Calculated properties

We ran PBEsol0 on Al2GaP2Sb in Imm2 (constrained to the GaAl2P2As lattice) and found that its calculated band-gap energy is 1.99 eV. We ran hybrid DFT (HSE06) on Zr4CN3 in Pmmm and found that its calculated band-gap energy is 0.00 eV. We ran TPSSh on PdRb2F6 in P-3m1 (5 GPa) and found that its calculated band-gap energy is 3.62 eV. We ran DD-RSH-CAM on CaAuF5 in P-1 and found that its calculated band-gap energy is 8.86 eV. When W2TaHfC4 in Cmmm is calculated with DFT (PBEsol), the calculated band-gap energy is 0.00 eV. We ran DD-RSH-CAM on solid hydrogen peroxide (HO) and found that its calculated band-gap energy is 11.19 eV. Measurements on unstrained WSe2 (2H, P63/mmc) find a band gap of 1.2 eV. When 2H-WSe2 (+3% shear, axes [11-20] and [0001]) is calculated with DD-r²SCANH, the calculated band-gap energy is 1.47 eV. Experiment gives SnZnAs2 (I-42d) a band gap of 0.67 eV. We ran M08-SO on chalcopyrite SnZnAs2 and found that its calculated band-gap energy is 1.93 eV.